Calculated properties

## rhombohedral ZnMg6O7 (No. 166), at 8 gigapascals
r2SCAN results
mean atomic volume: 8.9 Å³ per atom

## tetragonal ZnCuIr2 (No. 99), -1.5% [100] uniaxial strain
PBEsol results
mean atomic volume: 13.2 Å³ per atom

## hexagonal AlZrHf (No. 194)
r2SCAN results
mean atomic volume: 20.1 Å³ per atom

## La4Ga4SeS (C2/m)
r2SCAN+rVV10 results
mean atomic volume: 25.0 Å³ per atom

## rhombohedral CNH6F (No. 160)
r2SCAN+D3(BJ) results
mean atomic volume: 8.2 Å³ per atom

## orthorhombic MgSrC4 (No. 65)
PET-MAD-S 1.6 (machine-learned potential) results
mean atomic volume: 16.9 Å³ per atom

## trigonal PtK2C2 (No. 164)
PET-OMAD-S (machine-learned potential) results
mean atomic volume: 23.3 Å³ per atom

## LaIrZn (P-6m2), +2.4% uniaxial strain along [1-100]
HSEsol results
mean atomic volume: 21.3 Å³ per atom

## orthorhombic GeHfO4 (No. 65)
r2SCAN results
mean atomic volume: 10.9 Å³ per atom
experiment: GeHfO4 (I41/a): volume = 10.34 Å³/atom (diffraction)

## hexagonal Al3Zn2NiY3 (No. 189)
PBEsol results
mean atomic volume: 19.0 Å³ per atom

## trigonal VZrI6 (No. 162), at 8 gigapascals
r2SCAN+D3(BJ) results
remark: not the ground state
mean atomic volume: 29.3 Å³ per atom

## fcc Cu, +1.5% biaxial strain parallel to (110)
LDA results
mean atomic volume: 11.1 Å³ per atom
experiment: unstrained Cu (Fm-3m): volume = 11.58 Å³/atom (diffraction)